DFT results

tetragonal MnCa2Ge2 (P4/mbm) was studied in GGA-PBE, where its formation energy equals -0.38 eV per atom. Experiment gives MnTlCl3 (α) a Néel temperature of 112 K. cubic MnTlCl3 was studied in r2SCAN+U+rVV10 fit to orders, Monte Carlo, where its T_N (fit to magnetic configurations) equals 120 K. hexagonal Cu2Y3Ge3 (P-62m) was studied in GGA-PBE, where its density equals 5.98 g/cm3, its decomposition energy ΔE_d (compound minus competing phases) equals 147 meV per atom, its cohesive energy per atom equals 4.46 eV per atom and its electronic DOS g(E_F) equals 0.69 per eV per atom. YCo4Ni (P6/mmm) was studied in r²SCAN, where its cell volume per atom equals 13.7 Å³/atom. half-Heusler BiPdSc was studied in HSE, where its calculated smallest direct gap equals 0.67 eV. TlGeBr3 (Pnma) was studied in r2SCAN+rVV10, where its formation energy equals -0.74 eV per atom. Within r2SCAN+rVV10, Na5LiBi2 (P4/nmm) is found to have a K_0 of 23 GPa. tetragonal ZrSiSb (P4/nmm) (compare: mixture) was studied in PBEsol against the same mixture, where its PBEsol energy relative to the mixture of competing phases equals -1 meV per atom. orthorhombic LaNaO2 (Pmmn) was studied in GGA-PBEsol, where its formation energy equals -2.68 eV per atom. Within r²SCAN, tetragonal InIr2Zr2 (P4/mbm) is found to have a density of 11.94 g/cm3, a decomposition energy ΔE_d (compound minus competing phases) of 13 meV per atom, a cohesive energy per atom of 6.42 eV per atom and an electronic DOS g(E_F) of 0.51 per eV per atom. tetragonal KAcS2O8 (P-42m) was studied in r²SCAN, where its formation energy equals -2.27 eV per atom. Re2BeSi3 (I41md) was studied in r²SCAN, where its magnetization M equals 0.00 μ_B/atom. Within r2SCAN+U, rhombohedral MnBiBa3F5 (R-3m) is found to have a magnetization M of 0.00 μ_B/atom. Within GGA-PBE, LaMgZn (P-62m) is found to have a K_0 of 43 GPa. hexagonal Ni2FeTi (P6_3/mmc) was studied in r²SCAN, where its largest atom-resolved magnetic moment equals 2.39 μB, its magnetisation μ_0M equals 0.47 T, its abs((N_↑ − N_↓)/(N_↑ + N_↓)) at E_F equals 89 % and its min(E_non-FM) − E_FM equals 13.7 meV per magnetic atom. Within r²SCAN, orthorhombic CaRaGe (Pnma) is found to have a formation energy of -0.62 eV per atom. hexagonal Pt4NiLa (P6/mmm) was studied in r²SCAN (remark: the magnetic order is undecided), where its largest atom-resolved magnetic moment equals 0.41 μB, its magnetisation μ_0M equals 0.05 T, its abs((N_↑ − N_↓)/(N_↑ + N_↓)) at E_F equals 4 % and its min(E_non-FM) − E_FM equals 3 meV per magnetic atom. Within r2SCAN+rVV10, tetragonal Tl2SeCl2F4 (I4/mmm) is found to have a cell volume per atom of 23.8 Å³/atom. Within r²SCAN, orthorhombic CoMnSmSiC (Cmc2_1) (remark: 4f moments left out) is found to have a magnetization M of 0.00 μ_B/atom. As measured, B2O3 (P3121) has a volume of 9.05 Å³/atom (diffraction). Within HSE, monoclinic B2O3 (Cc) is found to have a cell volume per atom of 12.6 Å³/atom. hexagonal Mn2Ge3O8 (P6_3mc) was studied in r2SCAN+U+rVV10, where its largest atom-resolved magnetic moment equals 4.17 μB, its magnetisation μ_0M equals 0.00 T and its min(E_non-FM) − E_FM equals -12 meV per magnetic atom. Within GW (G₀W₀@r2SCAN), Ba2RhTaSe6 (P-3m1) (start: r²SCAN) is found to have a calculated E_gap of 1.19 eV. Within r2SCAN+rVV10, hexagonal SnNiCs2Cl6 (P-6m2) is found to have a formation energy of -1.68 eV per atom. As measured, VBiO4 (pucherite, Pbcn) has a density of 6.57 g/cm³. Within GGA-PBE, rhombohedral VBiO4 (R3) is found to have a density of 2.18 g/cm3, a decomposition energy ΔE_d (compound minus competing phases) of 148 meV per atom and a cohesive energy per atom of 5.23 eV per atom.